{"compound": "Ba₂RhAgIn₆ intermetallic", "space_group": "No. 164", "method": "r2SCAN", "interband ε2 (0.5 eV)": 72, "interband ε2 (0.75 eV)": 45, "interband ε2 (1 eV)": 29, "interband ε2 (1.25 eV)": 27, "interband ε2 (1.5 eV)": 18, "interband ε2 (2 eV)": 15}
{"compound": "potassium sodium gallium antimonide (K₆Na₃GaSb₄)", "space_group": "No. 194", "method": "r²SCAN+rVV10", "quadrupole coupling size (Na) [MHz]": 0.993, "highest NQR line (Na) [MHz]": 0.568, "field gradient Vzz (Ga) [×10²¹ V/m²]": 12.2, "field gradient's asymmetry (Ga)": 0.00, "quadrupole coupling size (Ga) [MHz]": 50.3, "highest NQR line (Ga) [MHz]": 25.1}
{"compound": "Mg2Pt5B", "space_group": "I4mm", "method": "r2SCAN", "quadrupole coupling size (B) [MHz]": 1.33, "highest NQR line (B) [MHz]": 0.667}
{"compound": "TaNb₆Zn intermetallic", "space_group": "No. 38", "method": "r2SCAN", "colour CIELAB (L*)": 84, "colour CIELAB (a*)": 0.00, "colour CIELAB (b*)": 6, "colour CIELAB (C*)": 6}
{"compound": "europium mercury tin sulfide (EuHgSnS₄)", "space_group": "No. 40", "method": "r²SCAN+rVV10", "energy above hull [meV/atom]": 62, "cohesive energy [eV/atom]": 3.69, "density [g/cm³]": 5.70, "formation energy with spin-orbit coupling [eV/atom]": -0.986, "experiment": "EuHgSnS4 (orthorhombic): density = 5.599 g/cm³ (single crystal, calculated from X-ray cell)"}
{"compound": "NaThO(AsO₄)", "space_group": "No. 15", "method": "r2SCAN", "field gradient Vzz (Na) [×10²¹ V/m²]": -2.37, "field gradient's asymmetry (Na)": 0.40, "quadrupole coupling size (Na) [MHz]": 5.95, "highest NQR line (Na) [MHz]": 3.06, "field gradient Vzz (Th) [×10²¹ V/m²]": -41.7, "field gradient's asymmetry (Th)": 0.26}
{"compound": "Mg₂PdAu₄ intermetallic", "space_group": "No. 139", "method": "r2SCAN", "permittivity at 633 nm (ε1)": -12, "permittivity at 633 nm (ε2)": 15}
{"compound": "La₂RhSn₃ intermetallic", "space_group": "No. 8", "method": "r2SCAN", "mean Bader basin volume (La) [Å³]": 24.3, "mean Bader basin volume (Rh) [Å³]": 24.8, "mean Bader basin volume (Sn) [Å³]": 28.6}
{"compound": "La₃Sc₂Ga₄ intermetallic", "space_group": "No. 12", "method": "r2SCAN", "interband ε2 (3 eV)": 10, "interband ε2 (5 eV)": 7.6}
{"compound": "Sr6In2O", "space_group": "Fm-3m", "method": "r2SCAN", "volume [Å³/atom]": 34}
{"compound": "Am(CO₃)F", "space_group": "No. 189", "method": "r2SCAN", "electrons per atom (filled shells, Am 6d)": 1.0, "band centre from the valence band top (filled shells, Am 6d) [eV]": -5.67, "electrons per atom (filled shells, Am 5f)": 6.2, "band centre from the valence band top (filled shells, Am 5f) [eV]": -0.74, "electrons per atom (filled shells, C 2p)": 1.4, "band centre from the valence band top (filled shells, C 2p) [eV]": -7.37}
{"compound": "In₂SnBi intermetallic", "space_group": "No. 59", "method": "r²SCAN+rVV10", "mean Bader basin volume (In) [Å³]": 25.1, "mean Bader basin volume (Sn) [Å³]": 29.2, "mean Bader basin volume (Bi) [Å³]": 32.2}
{"compound": "indium rhodium fluoride (InRhF₆)", "space_group": "No. 148", "method": "r2SCAN", "electron effective mass [m_e]": 2.20}
{"compound": "HfTi₃ intermetallic", "space_group": "No. 59", "method": "r2SCAN", "elastic constant (C11) [GPa]": 194, "elastic constant (C12) [GPa]": 73.9, "elastic constant (C13) [GPa]": 76.6, "elastic constant (C22) [GPa]": 191, "elastic constant (C23) [GPa]": 79.7, "elastic constant (C33) [GPa]": 184}
{"compound": "cesium strontium mercury iodide (Cs₂SrHg₂I₆)", "space_group": "No. 12", "method": "r²SCAN+rVV10", "volume [Å³/atom]": 46}
{"compound": "GeTeCl₂", "space_group": "No. 52", "method": "r²SCAN+rVV10", "theoretical band gap [eV]": 1.3}
{"compound": "magnesium vanadium oxide (MgVO₂)", "space_group": "No. 166", "method": "r²SCAN+U", "shear modulus [GPa]": 121, "Young's modulus [GPa]": 294, "Poisson ratio": 0.22, "density [g/cm³]": 4.61, "hydrostatic bulk modulus [GPa]": 175, "universal anisotropy index": 0.15}
{"compound": "thallium cerium tin sulfide (Tl₃Ce₂SnS₆)", "space_group": "No. 12", "method": "r²SCAN+rVV10", "sizes of spin moments (with spin-orbit coupling, Ce) [μB]": 0.55}
{"compound": "Ba₂MgIn₇ intermetallic", "space_group": "No. 115", "method": "r2SCAN", "unscreened plasma energy of free electrons [eV]": 3.75, "least unscreened plasma energy over polarisations [eV]": 2.18, "lowest plasmon [eV]": 10.63, "plasmonic quality −ε1/ε2 at 633 nm": 0.10, "sunlight absorbed by an opaque piece [%]": 40, "daylight through a 10 nm film [%]": 18}
{"compound": "barium ruthenium silicide (BaRu₂Si₂)", "space_group": "No. 70", "method": "r2SCAN", "interband ε2 (3 eV)": 9.9, "interband ε2 (5 eV)": 6.9}
{"compound": "Ag₄AlSn intermetallic", "space_group": "No. 123", "method": "r2SCAN", "states at the Fermi level per eV per atom of its element (Ag 4d)": 0.034, "states at the Fermi level per eV per atom of its element (Al 3p)": 0.25, "states at the Fermi level per eV per atom of its element (Sn 5s)": 0.091, "states at the Fermi level per eV per atom of its element (Sn 5p)": 0.40}
{"compound": "silver bismuth nickel telluride (AgBiNiTe₃)", "space_group": "No. 62", "method": "r²SCAN+rVV10", "resistivity times mean free path along worst axis [×10⁻¹⁶ Ω m²]": 103}
{"compound": "SrCoGa₆ intermetallic", "space_group": "No. 123", "method": "r2SCAN", "permittivity at 633 nm (ε1)": 0.19, "permittivity at 633 nm (ε2)": 20}
{"compound": "NbFeAl intermetallic", "space_group": "No. 38", "method": "r2SCAN", "mean Bader basin volume (Nb) [Å³]": 16.3, "mean Bader basin volume (Fe) [Å³]": 17.4, "mean Bader basin volume (Al) [Å³]": 9.9}
{"compound": "C₁₄H₁₇BF₂N₄", "space_group": "No. 2", "method": "r²SCAN + spin-orbit coupling", "valence spin splitting [meV]": 0.00, "valence spin splitting coefficient α [eV Å]": 0.00, "conduction spin splitting [meV]": 0.00, "conduction spin splitting coefficient α [eV Å]": 0.00}
{"compound": "Ta₄Ga₂CN", "space_group": "No. 164", "method": "r2SCAN", "permittivity at 633 nm (ε1)": 6.8, "permittivity at 633 nm (ε2)": 25}
{"compound": "Pt(NH₃)₄Cl₂", "space_group": "No. 139", "method": "r²SCAN + spin-orbit coupling", "valence spin splitting [meV]": 0.00, "valence spin splitting coefficient α [eV Å]": 0.00, "conduction spin splitting [meV]": 0.00, "conduction spin splitting coefficient α [eV Å]": 0.00}
{"compound": "yttrium cobalt telluride (Y₁₂Co₆Te)", "space_group": "No. 204", "method": "r2SCAN", "states at the Fermi level per eV per atom of its element (Y 4d)": 0.54, "states at the Fermi level per eV per atom of its element (Co 3d)": 0.43, "states at the Fermi level per eV per atom of its element (Te 5s)": 0.028, "states at the Fermi level per eV per atom of its element (Te 5p)": 0.13}
{"compound": "SrMg30TiO32", "space_group": "P4/mmm", "method": "HSE06", "sizes of the largest moments within atomic spheres (Ti) [μB]": 1.31}
{"compound": "CuZn3", "space_group": "Pmmn", "method": "r2SCAN", "plasma frequency [eV]": 8.96, "rms Fermi velocity [×10⁵ m/s]": 13.8, "resistivity times mean free path [×10⁻¹⁶ Ω m²]": 8.68, "lowest plasma frequency [eV]": 8.79, "highest plasma frequency [eV]": 9.05, "resistivity times mean free path along best axis [×10⁻¹⁶ Ω m²]": 8.52}
{"compound": "lanthanum rhodium antimonide (LaRh₃Sb)", "space_group": "No. 63", "method": "r2SCAN", "nearest neighbours (Rh–Sb) [Å]": 2.54, "nearest neighbours (Rh–Rh) [Å]": 2.56, "nearest neighbours (La–Rh) [Å]": 3.18}
{"compound": "LiPt2", "space_group": "Fd-3m", "method": "r2SCAN", "volume [Å³/atom]": 17, "experiment": "volume = 18.29 Å³/atom (diffraction)"}